Calculated properties

[PBEsol] Y₆AsBi₃Sb₂ (C2, no. 5), +1.5% strain applied along the [100] axis: density of states N(E) averaged over approximately EF ± 0.4 eV = 0.183 states/eV per atom, elastic strain energy = 1.289 meV/atom, axial stress under uniaxial loading (tensile positive) = 1.049 GPa
[r2SCAN] beryllium oxide (BeO) (P4₂/mnm, no. 136): computed band gap = 8.05 eV [experimental value: BeO (wurtzite, P63mc): band gap = 10.6 eV]
[HSE06] Zn₃IrTa₄ (Pmmm, no. 47): minimum optical phonon frequency ω_min at the Γ point (imaginary modes negative) = 87.76 1/cm
[r2SCAN+D3(BJ)] cinnabar-type mercury selenide, at 2 gigapascals: minimum optical phonon frequency ω_min at the Γ point (imaginary modes negative) = 32.80 1/cm
[r2SCAN] AuIr₃ (I4/mmm, no. 139): density of states N(E) averaged over approximately EF ± 0.2 eV = 1.048 states/eV per atom, Fermi velocity averaged over the Fermi surface = 4.006 10⁵ m/s
[PBEsol] Cd2MgZn3S6 (Pm): electron band mass = 0.17 m₀
[TASK] C8H32B6CrO2 (P21/c) (remark: not the ground state; doubtful: the run may have ended in a false, metastable or unconverged electronic or spin state): maximum atom-resolved spin moment = 2.128 Bohr magnetons
[PBEsol] RuPt6Ag3 (P3m1): density of states N(E) averaged over approximately EF ± 0.2 eV = 1.016 states/eV per atom
[GLLB-SC] CdBH₅ (C2/c, no. 15), same cell size and shape as ZnBH₅: hole effective mass mh* harmonically averaged over directions = 0.918 m₀
[HSE06] Ni₃PdTi₂HfP₄ (Pm, no. 6): V/N = 14.1 Å^3/atom
[r2SCAN] Mo₃W₂Ta₃ (Pmmm, no. 47): E_f = -0.13 eV atom⁻¹
[PBEsol] ZnMg₄S₅ (R3̄m, no. 166): bulk modulus B = 83 GPa
[optPBE-vdW] PtSn₂S₆ (C2/m, no. 12), -1.5% (001) biaxial strain: elastic strain energy = 2.649 meV/atom, average in-plane stress (tensile positive) = -1.192 GPa
[SevenNet-l3i5 (machine-learned potential)] Li4RhO4 (I4/m) (remark: without LO-TO splitting): maximum zone-center phonon frequency (no LO-TO splitting) = 676 1/cm
[PBEsol] BaCaNH (P63mc): V/N = 18.7 Å^3/atom
[vdW-DF-cx] W2MnPtNi2 (P4mm) (remark: not the ground state): density of states N(E) averaged over approximately EF ± 0.2 eV = 0.944 states/eV per atom, spin polarisation in the vicinity of the Fermi level = 5.28 %, maximum atom-resolved spin moment = 2.621 Bohr magnetons
[SG4] NaLiTa2O6 (R3), R3 order with 23% unlike pairs: V/N = 12.3 Å^3/atom
[r2SCAN] Hg4ZnSeTe4 (I-4m2), +2% biaxial strain in the (001) plane: lattice strain Δd/d0 of the (001) planes = -2.771 %
[r2SCAN] copper iron sulfide (CuFeS₂) (I4̄, no. 82), +4.5% strain applied along the [001] axis: maximum atom-resolved spin moment = 3.271 Bohr magnetons [experimental value: unstrained CuFeS2 (chalcopyrite, tetragonal, I-42d): ordered moment = 3.85 μB (for Fe, powder neutron diffraction)]
[PBEsol] AlScYLaO₆ (R3, no. 146), -0.8% (0001) biaxial strain: static k value = 24.3
[PBEsol] In₅Fe (I4/mcm, no. 140): V/N = 21.7 Å^3/atom
[r2SCAN] Pd₂ZrMg (Fm3̄m, no. 225): a = 6.519 Å, theoretical density = 7.875 g/cm³, nearest-neighbor distance averaged over all atoms = 2.823 Å, closest interatomic contact involving palladium = 2.823 Å
[PBEsol] Co₆Ru₅Mn (Cmmm, no. 65), same cell size and shape as MnFe₅Co₆: density of states N(E) averaged over approximately EF ± 0.4 eV = 1.333 states/eV per atom, spin polarisation in the vicinity of the Fermi level = 1.77 %, maximum atom-resolved spin moment = 0.888 Bohr magnetons
[HSE06] AlScCl₆, 2D slab, ε_biax = +3% in plane: VBM depth below vacuum = 9.11 eV
[PET-MAD-S 1.6 (machine-learned potential)] PdScLiGe (P4̄3m, no. 215), -1% (111) biaxial strain: elastic strain energy = 1.861 meV/atom, average in-plane stress (tensile positive) = -1.828 GPa
[r2SCAN] CuIr (Pm3̄m, no. 221): V/N = 12.9 Å^3/atom
[HSE06] BiCu₂Ba₂SbF₂ (P4mm, no. 99): computed band gap = 0.00 eV
[r2SCAN+SOC] Hf3InC (Cmcm): density of states N(E) averaged over approximately EF ± 0.2 eV = 0.497 states/eV per atom
[MACE-MPA-0+D3(BJ) (machine-learned potential)] Ge₃H₁₀Cl₂N₂O₄ (P1̄, no. 2) (remark: without LO-TO splitting): maximum zone-center phonon frequency (no LO-TO splitting) = 3306 1/cm
[HSE06] Sc4SiGeTe2 (P2/m): density of states N(E) averaged over approximately EF ± 0.2 eV = 0.098 states/eV per atom
[HSE06] chalcopyrite CdSnP2 (I-42d), +5.4% shear strain between [110] and [001]: electron band mass = 0.08 m₀ [experimental value: unstrained CdSnP2 (chalcopyrite, I-42d): electron mass = 0.036 m_e (300 K)]
[SevenNet-0 (machine-learned potential)] CuCaO₂ (P2₁/m, no. 11), at 2 gigapascals: V/N = 12.6 Å^3/atom